Calculated properties

crystal  space group  method  remark  energy of formation [eV/atom]  measured
Al₃Pt₂  P-3m1  vdW-DF-cx  doubtful: it includes the strain energy of another functional's geometry  -0.95  formation enthalpy -475 kJ/mol, or -0.9846 eV/atom (quoted from the de Boer and Pretorius compilations)
PbAgLi₂  F-43m  PBEsol+D3(BJ)  -  -0.32  -